DFT results

[LDA] InSbS3 (C2/m): calculated minimum direct band gap = 0.886 eV
[GW (G0W0@PBEsol)] orthorhombic BN (Fmm2), uniaxial [001] strain of -3%, laterally clamped: calculated minimum direct band gap = 6.390 eV [lab value: BN (hexagonal (h-BN), P63/mmc): smallest direct gap = 6.45 eV (film, doped, 300 K, photocurrent excitation spectroscopy)]
[PBE+D3(BJ)] trigonal In₃GaSe₄ (P3m1), [0001] axis strained uniaxially by -1%: calculated minimum direct band gap = 0.247 eV
[PBEsol] orthorhombic Cs₄GaVP₄ (I222) (remark: doubtful: the gap is so narrow that the bands may be crossed or inverted): calculated minimum direct band gap = 0.187 eV
[r²SCAN+rVV10] rhombohedral BiFeO₃ (R3c), under an applied pressure of 5 GPa: calculated minimum direct band gap = 1.828 eV
[PBE] trigonal Ga₃AlN₄ (P3m1), ε_biax = -2.4% in the (101̄0) plane: calculated minimum direct band gap = 2.607 eV [lab value: Ga3AlN4 (alloy, P63mc): band gap = 3.95 eV (film, 106 nm, 300 K, spectroscopic ellipsometry)]
[LDA] orthorhombic SnO₂ (C222₁): calculated minimum direct band gap = 2.079 eV [lab value: SnO2 (tetragonal, P42/mnm): band gap = 3.6 eV]
[GW (G0W0@PBE)] tetragonal SrTiN₂ (P4/nmm): calculated minimum direct band gap = 1.885 eV [lab value: band gap = 1.63 eV (polycrystal, optical absorption edge)]
[MS2] Cd₂PCl, atomically thin sheet, uniaxially strained in-plane by +1.6%, normal to a shortest lattice vector (remark: doubtful: the gap is so narrow that the bands may be crossed or inverted): calculated minimum direct band gap = 0.101 eV
[HSE06@PBE] monoclinic MgZnW₂O₈ (P2), [001] axis strained uniaxially by +1.2%: calculated minimum direct band gap = 5.013 eV
[HSE03] zinc-blende GaN (F4̄3m): calculated minimum direct band gap = 2.815 eV [lab value: band gap = 3.3 eV (cubic)]
[HSE06] trigonal Au₂BiAlO₄ (P3̄m1): calculated minimum direct band gap = 1.420 eV